DFT results

- S4Ta3 (space group P63/m): SevenNet-l3i5 (machine-learned potential) elastic modulus C44 54.63 GPa, VRH Poisson's ratio 0.274, longitudinal wave speed cL in a polycrystal 4.360 km s⁻¹, shear sound speed (polycrystalline) 2.434 km s⁻¹, elastic Debye temperature θD 301.2 K
- AsB2Sb (space group P3m1), -2.4% (0001) biaxial strain: r2SCAN+rVV10 E_strained − E_unstrained 19.79 meV/atom, average in-plane normal stress (+ tensile, − compressive) -8.694 GPa
- Sb2S3, sheet, +1.6% biaxial strain in its plane: DFT-PBE CBM depth below vacuum 4.56 eV
- Bi3Ga2In (space group P3m1), +2.25% (10-10) biaxial strain: MS2 theoretical bandgap energy 0.00 eV
- SnSb (tin antimonide) (space group P6/mmm): r2SCAN+SOC density of electronic states g(E) within roughly 0.2 eV on either side of the Fermi level 0.492 states/eV per atom, average Fermi velocity 13.73 10⁵ m/s
- AlRh2 (space group I4/mmm): DFT-PBE softest optical mode frequency at q = 0 (negative if unstable) 114.4 cm^-1
- Al8BC5 (space group R-3m), -0.8% axial strain in the [0001] direction: PET-OMat-S (machine-learned potential) volume 11.9 Å3/atom
- Hg4TeSe3 (space group P-43m), +3% biaxial strain in the (001) plane: PET-OMat-S (machine-learned potential) volume 32.8 Å3/atom
- O6Sr2TiZr (space group P4/mmm): DFT-PBEsol lattice parameter a 4.032 Å, c-axis length 7.997 Å, density 5.241 g/cc, average nearest-neighbor distance ⟨dNN⟩ 2.132 Å
- Sr2TiSnO6 (space group Pmm2): r2SCAN+D3(BJ)-ATM (remark: doubtful) hole conductivity effective mass (directional harmonic mean) 1.133 m0
- GeC (space group P63/mmc): r2SCAN+rVV10 theoretical bandgap energy 0.60 eV
- CaCu5-type Co5Gd, uniaxial strain ∥ [0001]: -4.5%, transverse dimensions constant: WC magnetization M 2.32 μB/atom; vs experiment: unstrained Co5Gd (P6/mmm): saturation moment per atom = 0.2 μB
- Al3As2Ga5Sb6 (space group Pm), +2.4% axial strain in the [010] direction: DFT-PBEsol maximum first-shell As–neighbour separation r_max 2.559 Å, average lateral strain -0.635 %
- GaIn2PSb2 (space group P3m1): PET-MAD-S 1.6 (machine-learned potential) G_Hill 24.90 GPa, VRH-averaged elastic modulus E 64.00 GPa, elastic modulus C11 85.38 GPa, elastic modulus C12 31.99 GPa, elastic modulus C13 29.02 GPa, elastic modulus C33 96.56 GPa
- MoN5W4 (space group P-6m2), +1% axial strain in the [0001] direction: MACE-MPA-0 (machine-learned potential) volume 9.9 Å3/atom
- N2VW (space group Pmm2), +1.6% (001) biaxial strain: TPSS density of electronic states g(E) within roughly 0.2 eV on either side of the Fermi level 0.483 states/eV per atom